formula & symmetry & system & method & result & expt. \\
\hline
cubic magnesium silicide & - & - & r2SCANh & formation energy per atom -0.2 eV atom⁻¹ & formation enthalpy -67 kJ/mol \\
defect chalcopyrite zinc gallium selenide & - & - & HSE & V/N 24 A^3/atom & - \\
BaCu$_2$O$_2$ & I4$_1$/amd, tetragonal & ion: O, by: vacancy, directions: 1 & a learned potential (on structures that it relaxed and DFT didn't) & activation energy for oxygen migration by the vacancy mechanism along the most favourable path, from a machine-learned interatomic potential 0.63 eV & - \\
Sn$_{15}$GeH$_{64}$(0 0 1) surface & P1, triclinic & - & r2SCAN+rVV10 & surface energy γ 0.1 J/m^2 & - \\